* AgLaO3 (space group Pbcm): DFT (PBE) theoretical E_gap 1.23 eV
* Ag2Se (space group Cmce): DFT (r2SCAN) cell volume per atom 20.8 Å3/atom; vs observed: Ag2Se (P212121): volume 19.86 Å³/atom (290 K, diffraction)